Simulation summary

zinc-blende magnesium monosulfide was studied in DFT-r2SCAN, where its bulk modulus equals 60 GPa. When MgS (Fm-3m) is measured, the bulk modulus is 78.9 GPa (powder, high-pressure equation of state).
Fm-3m Au(111) on P42/nmc HfO2(001) was studied in r²SCAN+rVV10 (remark: this method failed a lab check: work of separation), where its work of separation W_sep equals 0.679 J/m².
Within r²SCAN+rVV10, P-62m TaN(10-11) on P63mc GaN(11-20) is found to have a shortest interatomic distance across the interface of 1.94 Å and an interfacial dipole of -0.196 eV.
the interface of GeSn (Sn fraction 0.125) with Si₀.₄₃₇₅Ge₀.₄₆₈₇₅Sn₀.₀₉₃₇₅ grown on Ge₀.₉Sn₀.₁(001) was studied in HSE06 + spin-orbit coupling, where its conduction band offset (Si₀.₄₃₇₅Ge₀.₄₆₈₇₅Sn₀.₀₉₃₇₅ relative to Ge₀.₈₇₅Sn₀.₁₂₅) equals 0.00250 eV, its valence band offset (Ge₀.₈₇₅Sn₀.₁₂₅ relative to Si₀.₄₃₇₅Ge₀.₄₆₈₇₅Sn₀.₀₉₃₇₅) equals 0.309 eV, its calculated band gap of Ge₀.₈₇₅Sn₀.₁₂₅ equals 0.280 eV and its calculated band gap of Si₀.₄₃₇₅Ge₀.₄₆₈₇₅Sn₀.₀₉₃₇₅ equals 0.592 eV.